With r²SCAN+rVV10, we obtain for RbScGeS4 (space group P21/m) a volume of 24.6 Å³ per atom.
With r²SCAN+rVV10, we obtain for BSF (space group P21/m) a volume of 14.9 Å³ per atom.
Calculations on Ta$_{11}$W (space group Cmmm) with r2SCAN yield a volume of 17.8 Å³ per atom.
With r2SCAN, we obtain for MgRh$_{2}$Ga$_{4}$ (space group P4$_{2}$/mnm) a volume of 15.9 Å³ per atom.
With r2SCAN, we obtain for Ca$_{3}$P$_{4}$ (space group Fdd2) a volume of 22.4 Å³ per atom.
With r2SCAN, we obtain for Hf6InN (space group R-3) a volume of 19.6 Å³ per atom.
With r²SCAN+rVV10, we obtain for C$_{7}$H$_{7}$Cl$_{2}$NO$_{2}$S (space group P$\bar{1}$) a volume of 11.3 Å³ per atom. In the lab, it shows a volume of 12.02 Å³/atom (299 K, diffraction).
With r²SCAN+U, we obtain for CoNb$_{3}$(PO$_{4}$)$_{6}$ (space group P1) a volume of 14.0 Å³ per atom.
With r2SCAN, we obtain for FePt$_{5}$Bi (space group P4/mmm) a volume of 17.4 Å³ per atom.
Calculations on Nb$_{4}$CuInC$_{2}$ (space group P$\bar{6}$m2) with r2SCAN yield a volume of 14.8 Å³ per atom.
With r²SCAN+rVV10, we obtain for C$_{10}$H$_{24}$N$_{2}$NiO$_{6}$ (space group C2) a volume of 8.5 Å³ per atom. When it is measured, the volume is 8.98 Å³/atom (293 K, diffraction).
With r2SCAN, we obtain for Sc$_{2}$IrPtAl$_{4}$ (space group Amm2) a volume of 17.3 Å³ per atom.